Formula  Symmetry  Case  expt.  Theory  Remark  Result
InGaAlSb3  Cm  -  -  evGW0@r2SCAN  doubtful: the k-mesh, or the interpolation on it, may be too coarse  theoretical band gap 1.20 eV
tetragonal Bi3S3O2  I4/mmm  -  volume = 20.31 Å³/atom (diffraction)  rev-vdW-DF2  -  volume 20.8 Å³ per atom
C10H6B2F4N4  C2/m  at 2 GPa  -  r2SCAN+D3(BJ)  -  longest distance from H to its first shell of neighbours 1.076 Å; change in volume -9.433 %
tetragonal MnNi5Al  P4/mmm  -  -  PBEsol+SOC  not the ground state  density of states within about 0.4 eV of the Fermi level 1.049 states/eV per atom; largest spin moment on one atom 2.689 μB; largest orbital moment on one atom, in size 0.027 μB
monoclinic Pd7Sn3  C2/m  +2% biaxial strain parallel to (001)  -  DFT (PBEsol)  -  theoretical band gap 0.00 eV
HfZr3Se12  Cm  +1.5% uniaxial strain along [010]  -  HSE06+D3  -  theoretical smallest direct gap 1.529 eV; energy relative to the unstrained cell 2.055 meV/atom; uniaxial stress, positive in tension 1.819 GPa
hexagonal VPt3  P63/mmc  FM  VPt3 (I4/mmm): formation enthalpy = -110 kJ/mol (direct synthesis calorimetry at 1473 K)  WC  doubtful: it includes the strain energy of another functional's geometry  energy of formation -0.46 eV per atom
cubic SrPtSn  P213  -  -  MACE-MPA-0 (machine-learned potential)  without LO-TO splitting  top optical phonon 181 cm⁻¹
monoclinic Mg4SnTe4Se  Cm  -  -  PET-OMat-S+D3(BJ) (machine-learned potential)  -  energy of formation -0.70 eV per atom
hexagonal Cu2Sn  P63/mmc  -  -  MS-PBEl  -  volume 15.5 Å³ per atom
Bi2RuCoO6  C2/m  -  -  HSE06 hybrid DFT  -  largest spin moment on one atom 1.109 μB
Cr7S8  C2/m  -  -  DFT (PBEsol)  not the ground state  mean distance from the S site to its first shell of neighbours 2.372 Å
triclinic C24H12Cl4N4O2S8  P-1  under an applied pressure of 1 GPa  -  rVV10  without LO-TO splitting  top optical phonon 3204 cm⁻¹
rhombohedral Al7As4Sb3  R3  +0.8% axial strain in the [0001] direction  -  MACE-MPA-0 (machine-learned potential)  -  energy relative to the unstrained cell 0.515 meV/atom; uniaxial stress, positive in tension 0.796 GPa
tetragonal Ge3C2  I-4m2  -  -  r2SCAN meta-GGA  -  theoretical band gap 0.00 eV
C12Cl8N4S2  C2/m  -  -  r2SCAN+D3(BJ)  -  energy of formation 0.23 eV per atom
trigonal Ti3VAl2N2  P-3m1  P-3m1 site ordering, fraction of unlike pairs = 0%  -  rSCAN  -  density of states within about 0.4 eV of the Fermi level 0.468 states/eV per atom
BiNbO4  Cmc21  -1% uniaxial strain along [010]  -  DFT (PBEsol)  -  hole mass (harmonic mean over directions) 1.461 m_e; energy relative to the unstrained cell 0.619 meV/atom; uniaxial stress, positive in tension -1.083 GPa
monoclinic ordered Si0.5Sn0.5  Cm  -  -  r2SCAN meta-GGA  -  lattice constant a 11.70 Å; lattice constant b 4.231 Å; lattice constant c 14.25 Å; density 4.148 g/cm³; mean distance to the nearest neighbour 2.503 Å; β of the conventional cell 91.20 °
monoclinic BiVSe4  C2/m  cell parameters taken from BiTaSe4  -  rev-vdW-DF2  -  mean distance to the nearest neighbour 2.585 Å; mean distance from the V site to its 6 nearest neighbours 2.544 Å
tetragonal PbHgSi2P4  I-4  -  -  PET-OMat-S (machine-learned potential)  doubtful: it relaxed to a cell whose proportions differ from the given one's by over 8%  lowest optical phonon at the zone centre (negative if imaginary) 43.42 cm⁻¹
Rb2CoF4  I4/mmm  no spin  -  DFT-LDA  doubtful: it includes the strain energy of another functional's geometry  energy relative to the ferromagnetic start 318.2 meV per Co atom
hexagonal Hf6Sn2As  P-62m  -  -  r2SCAN meta-GGA  -  volume 21.0 Å³ per atom
rhombohedral KInBa2Br6  R3  -  -  PET-OMAD-S (machine-learned potential)  -  shear modulus (Hill average) 3.12 GPa; Young's modulus (Hill average) 8.72 GPa; elastic constant C11 23.77 GPa; elastic constant C12 17.26 GPa; elastic constant C13 12.50 GPa; elastic constant C33 12.19 GPa